DFT results

In the lab, KHF2 (I4/mcm) shows a = 5.68, c = 6.82 Å (F5_2 type). When tetragonal KHF₂ is calculated with PBE0, the lattice parameter a is 5.688 Å and the cell length c is 6.847 Å.

In experiments on Mg2Ca (P63/mmc), a = 6.225, c = 10.18 Å (hexagonal, X-ray diffraction). When C14 Mg₂Ca is calculated with r²SCAN-L, the lattice parameter a is 6.174 Å and the cell length c is 9.932 Å.

Experimentally, WSe2 (P63/mmc) has a volume of 20.15 Å³/atom (diffraction). We ran r²SCAN+D4 on 2H-WSe₂ and found that its V/N is 21 Å³ per atom.

We ran revTPSS on trigonal MgBr₂ (space group P3̄m1) (remark: it relaxed far from the starting structure) and found that its V/N is 34 Å³ per atom.

Measurements on Fe3P (I-4) find an ordered moment of 1.84 μB (Fe3P type, for Fe, Fe(II) site, neutron diffraction). We ran revPBE on Fe3P (space group I-4) and found that its spin magnetic moment of Fe is 2.31 μB.

When monoclinic CeNaP₂Se₆ (space group P2₁/c) (r2SCAN+rVV10 optimized structure) is calculated with B3LYP, the calculated Eg^dir is 3.27 eV.

Measurements on Be2C (Fm-3m) find a formation enthalpy of -28 kcal/mol, or -0.405 eV/atom (298 K). When Be2C (space group Fm-3m) is calculated with rVV10, the ΔEf is -0.2 eV per atom.

When monoclinic BiTl₂P₂S₇ (space group C2/c) (r2SCAN+rVV10 optimized structure) is calculated with G0W0 from r²SCAN, the calculated Eg^dir is 3.24 eV.

Measurements on HfTe2 (P-3m1) find a = 3.949, c = 6.651 Å (octahedral, metal-rich sample). When 1T-HfTe₂ (space group P3̄m1) is calculated with BLYP (remark: it relaxed far from the starting structure), the lattice parameter a is 4.125 Å and the cell length c is 12.300 Å.

When orthorhombic ZnErCsSe₃ (space group Cmcm) is calculated with PBE+D3, the ΔEf is -1.4 eV per atom.

When triclinic Ta₂Tl₄S₁₁ (space group P1̄) is calculated with LDA, the ΔEf is -0.6 eV per atom.

Experiment gives ZrN (Fm-3m) a formation enthalpy of -365.5 kJ/mol (B1). When rock salt ZrN (space group Fm3̄m) is calculated with vdW-DF2, the ΔEf is -1.7 eV per atom.

When EuS (Fm-3m) is measured, the formation enthalpy is -451.9 kJ/mol (cubic, 298 K). We ran rev-vdW-DF2 on rock-salt EuS (space group Fm-3m) and found that its ΔEf is -2.3 eV per atom.

When CeB4 (space group P4/mbm) is calculated with r²SCAN+rVV10, the spin magnetic moment of Ce is 0.14 μB.

Experimentally, TlBr (Pm-3m) has a smallest direct gap of 3.05 eV (optical). When CsCl-type TlBr (space group Pm3̄m) (r2SCAN+rVV10 optimized structure) is calculated with QSGW, the calculated Eg^dir is 3.81 eV.

When MgS (Fm-3m) is measured, the bulk modulus is 78.9 GPa (powder, high-pressure equation of state). When rock salt MgS (space group Fm3̄m) is calculated with HSE, the bulk modulus is 80 GPa.

Experiment gives CdTe (F-43m) a C44 of 20.18 GPa (293 K). We ran vdW-DF2 on zinc-blende CdTe (space group F-43m) and found that its elastic constant C33 is 37.9 GPa, its elastic constant C44 is 15.4 GPa and its elastic constant C66 is 15.4 GPa.

Experimentally, GaS (P63/mmc) has a Debye temperature of 215 K (hexagonal). When β-GaS is calculated with MS2, the longitudinal velocity of sound is 3.00 km s⁻¹, the transverse acoustic velocity is 1.82 km s⁻¹ and the Debye temperature (ΘD) is 98.5 K.

When CrBaO4 (Pnma) is measured, the formation enthalpy is -342.2 kcal/mol (298 K). When barite-type CrBaO₄ is calculated with r²SCAN+D4, the ΔEf is -2.6 eV per atom.

We ran optB86b-vdW on triclinic Pb₂V₂O₁₁Se₂ (space group P1̄) and found that its lattice parameter a is 6.837 Å, its unit-cell parameter b is 7.182 Å, its cell length c is 9.846 Å, its lattice angle α is 96.71 °, its unit-cell angle β is 93.02 ° and its γ is 95.36 °.

In experiments on HgSb4S8 (C2/c), the volume is 24.64 Å³/atom (diffraction). We ran optB86b-vdW on livingstonite HgSb₄S₈ and found that its V/N is 24 Å³ per atom.

In experiments on EuLiPSe4 (Ama2), the optical gap is 2.0 eV (at an unstated temperature). When orthorhombic EuLiPSe₄ (space group Ama2) (r2SCAN+rVV10 optimized structure) is calculated with r²SCANh, the calculated Eg^dir is 0.79 eV.

We ran HSE on tetragonal ZnSb₂O₆ (space group P4₂/mnm) and found that its ΔEf is -1.4 eV per atom.

In the lab, FeBr2 (P-3m1) shows an ordered moment of 4.2 μB (for Fe, 4.2 K). When FeBr2 (space group P-3m1) is calculated with rVV10, the spin magnetic moment of Fe is 3.46 μB.

Measurements on Ti (P63/mmc) find a volume of 17.66 Å³/atom (diffraction). We ran r²SCAN0 on alpha-Ti (space group P6₃/mmc) and found that its V/N is 17 Å³ per atom.

We ran B3LYP on rock-salt LaS (space group Fm-3m) (remark: the same as without the splitting, since it is a metal in B3LYP) and found that its highest zone-centre mode frequency (LO/TO splitting included) is 246 1/cm.

We ran MS2 on chalcopyrite InLiTe₂ and found that its ΔEf is -0.6 eV per atom.

We ran r²SCAN on AlB2-type MgB2 (space group P6/mmm) (remark: the same as without the splitting, since it is a metal in r²SCAN) and found that its highest zone-centre mode frequency (LO/TO splitting included) is 709 1/cm.

Experiment gives OsP2 (Pnnm) a band gap of 1.13 eV (powder, 298 K, diffuse reflectance). We ran LDA on marcasite-type OsP₂ (space group Pnnm) and found that its calculated energy gap is 0.8 eV.

As measured, Na2S (Fm-3m) has a volume of 23.39 Å³/atom (diffraction). We ran HSE on antifluorite Na₂S (space group Fm3̄m) and found that its V/N is 23 Å³ per atom.

When CdGeP2 (I-42d) is measured, the electronic permittivity is 9.85 (chalcopyrite). When chalcopyrite CdGeP₂ is calculated with LDA, the high-frequency relative permittivity is 13.0.

When zircon VLuO₄ is calculated with HSE (remark: the highest of several in any direction), the longitudinal-optical (LO) phonon frequency at the Brillouin zone center is 995 1/cm.